Computed values

* trigonal AlAs2Ga2N in P3m1, trigonal: GGA-PBE electronic DOS in a window of about ±0.2 eV centered on the Fermi energy 0.075 states/eV per atom, isotropic shear modulus μ (Hill approximation) 32.60 GPa, isotropic Young's modulus in the Voigt–Reuss–Hill (VRH) scheme 86.10 GPa, elastic tensor component C11 114.4 GPa, elastic tensor component C12 72.11 GPa, elastic tensor component C13 43.16 GPa
* orthorhombic AgCoMgSb in Pmn21, orthorhombic: GGA-PBEsol electronic DOS in a window of about ±0.2 eV centered on the Fermi energy 0.596 states/eV per atom, largest single-site spin moment (m_max) 0.001 μ_B
* hexagonal Co2Ge in P63/mmc, at 4 GPa: GGA-PBE volumetric strain -1.872 %
* tetragonal S6SnSrTi2 in P4/mmm, tetragonal, at 4 GPa: vdW-DF average volume per atom 21.5 Å^3/atom
* NaCl-type LaP: LDA average volume per atom 26.4 Å^3/atom [measured: volume 27.34 Å³/atom (diffraction)]
* orthorhombic AlO4Ta in Cmmm, orthorhombic, +2% biaxial strain in the (100) plane: PET-OMAD-S (machine-learned potential) strain energy Es 14.38 meV/atom, average in-plane stress (tensile positive) 10.65 GPa
* Ge6O in P-31m, at 5 GPa: GGA-PBE (remark: doubtful: the k-mesh, or the interpolation on it, may be too coarse) electronic DOS in a window of about ±0.2 eV centered on the Fermi energy 0.469 states/eV per atom
* monoclinic LiPSe2 in Cc, monoclinic: GGA-PBE isotropic shear modulus μ (Hill approximation) 13.53 GPa, isotropic Young's modulus in the Voigt–Reuss–Hill (VRH) scheme 32.94 GPa, ν_VRH 0.217, longitudinal sound velocity vl (polycrystalline) 3.186 km s⁻¹, polycrystalline transverse sound velocity 1.914 km s⁻¹
* L10 NiFe in P4/mmm, +0.75% uniaxial strain along [001]: LAK electronic DOS in a window of about ±0.2 eV centered on the Fermi energy 0.599 states/eV per atom, Fermi velocity averaged over the Fermi surface 5.088 10⁵ m/s, spin polarization near the Fermi level -57.43 %, largest single-site spin moment (m_max) 3.022 μ_B [measured: unstrained Fe0.5Ni0.5 (alloy, Fm-3m): ordered moment 2.54 μB (single crystal, for Fe, 300 K, disordered, neutron scattering)]
* tetragonal CuIr in P4/mmm, tetragonal: GGA-PBEsol Debye temperature from elastic constants 319.1 K
* monoclinic BaCClNTe in P21/m, monoclinic: PW91 electron band mass 1.42 m_0
* monoclinic Al5In3N2P2Sb4 in Cm, monoclinic: PET-OMat-S (machine-learned potential) lowest optical phonon frequency at Γ (imaginary shown as negative) 33.88 cm⁻¹